Computed values

Ga2Fe6N (Fm-3m); DFT (r2SCAN); magnetic moment per atom 1.65 Bohr magnetons per atom
Co3Al2Si (P-3m1); DFT (LDA); magnetic moment per atom 0.12 Bohr magnetons per atom
orthorhombic CuSrO2; DFT (r2SCAN); magnetic moment per atom 0.25 Bohr magnetons per atom
CuPtCo5 (I4mm); hybrid DFT (HSE06); magnetic moment per atom 1.42 Bohr magnetons per atom
NiMnCo2Fe6 (P4mm); rVV10; magnetic moment per atom 1.95 Bohr magnetons per atom
Ni3Ag (Pm-3m); BLYP; magnetic moment per atom 0.40 Bohr magnetons per atom
C10H8Cl2CuI2N2 (P-1), under uniaxial strain of +1.5% in the [100] direction, other dimensions fixed; r2SCAN+D3(BJ); magnetic moment per atom 0.04 Bohr magnetons per atom
Ni3Zn2Co2 (R3m); DFT-PBEsol (remark: doubtful); magnetic moment per atom 0.69 Bohr magnetons per atom
Cu4O3 (I41/amd), (110) plane strained biaxially by -1.6%; hybrid DFT (HSE06); magnetic moment per atom 0.29 Bohr magnetons per atom
NiFe (R-3m); LDA (VWN); magnetic moment per atom 1.46 Bohr magnetons per atom; vs experiment: NiFe (alloy, Fm-3m): saturation moment per atom 1.64 μB (magnetic induction)
Pt2Hf2VS10 (P-3m1); PBE0; magnetic moment per atom 0.07 Bohr magnetons per atom
Ga2Cr2Y (I4/mmm); MS1; magnetic moment per atom 0.00 Bohr magnetons per atom
Mn2CrCl6 (C2/m); r2SCAN+rVV10; magnetic moment per atom 1.56 Bohr magnetons per atom
FeMg2O4 (Cmmm), all spins aligned parallel; hybrid DFT (HSE06); magnetic moment per atom 0.29 Bohr magnetons per atom
Fe4MnTi (F-43m), [001], [110] shear strain component = +2.25%; MS0 (remark: doubtful); magnetic moment per atom 1.70 Bohr magnetons per atom
Fe4Co4PtNi (Amm2), -1.5% uniaxial strain along [001]; DFT (r2SCAN); magnetic moment per atom 1.93 Bohr magnetons per atom